Simulation summary

Crystal  Symmetry  System  Theory  Remark  Result  measured
α-V2O5  Pmmn  -  PBE+D3(BJ)  -  volume 12.9 Å³ per atom  volume = 12.91 Å³/atom (diffraction)
WMoTe4  Pmma, #51  -  DFT (LDA)  doubtful  hole mass (harmonic mean over directions) 1.549 m_e  -
HfTiGeSiO8  Pm, #6  -  revPBE  -  mean electron mass 0.95 electron masses  -
rock-salt scandium(III) nitride  Fm-3m, #225  (001)-oriented surface, 6.7 Å thin film  DFT (PBEsol)  -  ionization potential 3.53 eV  -
W3MoS7Se  P3m1, #156  neutral point defect v_S (site 4 of 7), 48-atom supercell, referenced to the pure elements  r2SCAN+D3(BJ)-ATM  doubtful: it includes the strain energy of another functional's geometry  defect formation energy 3.49 eV  -
Fe5PtNi4  Pmmm, #47  -  MACE-MPA-0 (machine-learned potential)  -  energy of formation -0.08 eV per atom  -
Ag2CuAl  P3m1, #156  -  EAM (force field)  -  bulk modulus 107 GPa  -
BaPbSr2Sn4O12  I4/mmm, #139  -  DFT (PBE)  -  volume 14.1 Å³ per atom  -
hexagonal close-packed osmium  -  neutral point defect H_i, 36-atom supercell, referenced to the pure elements  PET-MAD-S 1.6 (machine-learned potential)  -  defect formation energy 1.11 eV  -
Ge5SiN8  I-4, #82  neutral point defect v_N (next to 2 Ge and 1 Si), 28-atom supercell, referenced to the pure elements  PET-OMat-S+D3(BJ) (machine-learned potential)  -  defect formation energy 3.13 eV  -
Ga5AlSb5P  Cm  -  DFT (PBE)  -  energy of mixing from Ga5AlSb6 and Ga5AlP6 in the Cm structure 33.61 meV/atom  -
PtPdGe2  Pmn21  -  DFT (PBEsol)  -  lattice constant a 3.648 Å; lattice constant b 5.713 Å; lattice constant c 6.130 Å; density 11.61 g/cm³; mean distance to the nearest neighbour 2.483 Å; shortest distance between two atoms 2.478 Å  -